compound  space group  theory  calculated bandgap energy [eV]  observed
Bi2Ge2S5  P-3m1  r2SCAN+D4  0.8  -
CsMgCl₃  P6₃/mmc  hybrid DFT (HSE06)  6.8  band gap = 8.5 eV
Fe₄O₅  Cmcm  PBE0  0.0  -
ScIn₃Se₆  R3  hybrid DFT (HSE06)  1.2  -
Cr₂O(PO₄)  C2/c  hybrid DFT (HSE06)  2.7  -
Sn₂H₃CPO₃Cl₂  P1̄  TASK  4.8  -
Ga(SH)S  Pna2₁  hybrid DFT (HSE06)  3.8  -
TiCrMn  Amm2  DFT (r2SCAN)  0.0  -
Pb3CrS5  P63/mcm  DFT (r2SCAN)  0.0  -
NaGaS2  I-42d  hybrid DFT (HSE06)  3.8  -
CaBeSbH  P3m1  hybrid DFT (HSE06)  1.9  -
GeSi₇  P4̄3m  hybrid DFT (HSE06)  0.9  -
CaF2  Fm-3m  hybrid DFT (HSE06)  9.5  band gap = 12.1 eV
Ca₂IrO₅  Pnma  hybrid DFT (HSE06)  1.9  -
K₂TeS₄  P1  hybrid DFT (HSE06)  2.0  -
Li5AlH8  Cmmm  hybrid DFT (HSE06)  4.9  -
ScAsTe  Pnma  DFT (r2SCAN)  0.3  -
LuSb₃O₉  P2₁/m  hybrid DFT (HSE06)  3.3  -
CdZnSi₂As₄  I4̄  hybrid DFT (HSE06)  1.7  -
PtCrO₄  Cmmm  hybrid DFT (HSE06)  0.7  -
zircon-type LuVO₄  I4₁/amd  HSEsol  4.6  optical gap = 3.76 eV (at an unstated temperature, by optical absorption, on a single crystal)
K₂CoPt₂S₄  C2/m  hybrid DFT (HSE06)  2.0  -
Al₂SiS  I4̄2d  hybrid DFT (HSE06)  1.7  -
RbNaS  P4/nmm  hybrid DFT (HSE06)  3.4  -
FeSb₂  Pnnm  hybrid DFT (HSE06)  0.0  band gap = 0.03 eV (marcasite, single crystal, electrical resistivity)
MnFe₅  P4/mmm  DFT (r2SCAN)  0.0  -
Na₃BeH₅  I4/mcm  hybrid DFT (HSE06)  5.0  -
Pb₂Ti₃O₈  C2/m  hybrid DFT (HSE06)  2.8  -
SrBe₂N₂  I4/mcm  r2SCAN+rVV10  2.4  -
Rb₂Na₂CeO₄  C2/m  hybrid DFT (HSE06)  3.6  -
CdInAlS₄  I4̄  hybrid DFT (HSE06)  3.2  CdInAlS4 (hexagonal): band gap = 3.2 eV
Cd3SiO5  P4/nmm  hybrid DFT (HSE06)  2.5  -